Calculated properties

Calculations on fcc Pt (uniaxially strained by +4.5% along [110]) with LDA yield a volume of 14.8 Å³ per atom. Measurements on unstrained Pt (Fm-3m) find a volume of 15.09 Å³/atom (diffraction).
With TPSS, we obtain for half-Heusler LiZnAs a volume of 17.3 Å³ per atom.
Calculations on TaNbIr6 [Fm-3m] with LDA yield a volume of 14.4 Å³ per atom.
With PET-OMAD-S (machine-learned potential), we obtain for rhombohedral Ta₂AlB₆ [No. 166] a volume of 8.9 Å³ per atom.
With r2SCAN, we obtain for rock-salt ScN [No. 225] (at p = 4 GPa) a volume of 11.2 Å³ per atom. Measurements on ScN (Fm-3m) at ambient pressure find a volume of 11.39 Å³/atom (diffraction).
Calculations on nickeline (NiAs) [P63/mmc] (-1.5% uniaxial strain along [0001]) with CHGNet 0.3.0 (machine-learned potential) yield a volume of 14.3 Å³ per atom. When unstrained NiAs (P63/mmc) is measured, the volume is 14.07 Å³/atom (diffraction).
With r2SCAN, we obtain for C15 LaPt2 [Fd-3m] a volume of 19.9 Å³ per atom. Measurements on it find a volume of 19.43 Å³/atom (diffraction).
Calculations on hexagonal RhAl [No. 194] with PBEsol yield a volume of 13.8 Å³ per atom.
Calculations on tetragonal TaRuAl₂ [No. 119] with PBEsol yield a volume of 15.0 Å³ per atom.
Calculations on W2TaC3 [P-6m2] with PBE yield a volume of 10.9 Å³ per atom.
Calculations on rhombohedral NaYS₂ [No. 166] (at p = 0.5 GPa) with SCAN yield a volume of 22.2 Å³ per atom. When NaYS2 (R-3m) at ambient pressure is measured, the volume is 22.49 Å³/atom (302 K, diffraction).
Calculations on HfPtSi [F-43m] (-0.75% biaxial strain in the (111) plane) with RPBE yield a volume of 19.1 Å³ per atom. In experiments on unstrained HfPtSi (Pnma), the volume is 15.91 Å³/atom (diffraction).